Calculated properties

trigonal AlGa₂N₃ [P3m1], sheared by +6.75% between the [1-100] and [0001] axes by WC -> calculated band gap 2.01 eV [observed: AlGa2N3 (alloy, P63mc): band gap = 4.09 eV (film, photoluminescence peak)]
trigonal AlGa₃In₂N₆ [P3m1], ε_biax = +1.6% in the (11-20) plane by HSE06@PBE -> calculated smallest direct gap 1.283 eV
orthorhombic In₂Pt₁₀CS [Pmmm], at a pressure of 6 GPa by PBE -> density of states within about 0.4 eV of the Fermi level 0.376 states/eV per atom
tetragonal AlMnBi₂O₆ [P4/mmm] by PBE -> spin polarisation near the Fermi level -26.61 %
tetragonal NiPd₂MoGe₂ [P-4m2], ε_biax = -0.8% in the (100) plane by r²SCAN -> lattice constant c 6.714 Å, density 9.596 g/cm³, strain normal to the (100) plane 1.298 %
monoclinic GaInPSb [Cm], uniaxially strained by -2.4% along [001] by PET-OMat-S (machine-learned potential) -> energy relative to the unstrained cell 2.563 meV/atom, uniaxial stress, positive in tension -1.169 GPa
CoNi2Cu [P2/m] by EAM (force field) -> volume 11.2 Å³ per atom
tetragonal Zr₃SrCa₂O₉ [P4/mmm] by HSE06 -> calculated smallest direct gap 5.288 eV